DFT results

DFT-PBE predicts that wurtzite CdTe (-0.8% biaxial strain in the (0001) plane) has a calculated Eg (direct) of 0.816 eV. When CdTe (P63mc) is measured, the band gap is 1.47 eV (film, UV-Vis absorption).
DFT-PBE predicts that AlGaZnO4 (R3m) (+3% uniaxial strain along [11-20]) has a calculated Eg (direct) of 1.701 eV.
HSE06@PBE gives Ga4PAs3 (Pm) (at 0.5 GPa) a calculated Eg (direct) of 1.525 eV. Experimentally, Ga4PAs3 (alloy, F-43m) has a band gap of 1.72 eV (film, photoluminescence).
HSE06@PBE gives GeSiN2O (P21) (+3% biaxial strain in the (100) plane) a calculated Eg (direct) of 4.683 eV.
DFT-PBEsol gives wurtzite InP (P63mc) (-1% biaxial strain in the (11-20) plane) a calculated Eg (direct) of 0.674 eV. Experiment gives InP (P63mc) a band gap of 1.42 eV (nanostructure, 300 K, photoluminescence).
GW (G0W0 from PBE) gives SnGe3TeSe3 (Pm) (+2.4% biaxial strain in the (001) plane) a calculated Eg (direct) of 1.067 eV.
DFT-HSE06 predicts that CaNb2O6 (P42/mnm) has a calculated Eg (direct) of 3.327 eV.
DFT-PBE predicts that SnGe2Si3N8 (Pm) (-3% uniaxial strain along [100], other dimensions held) has a calculated Eg (direct) of 2.975 eV.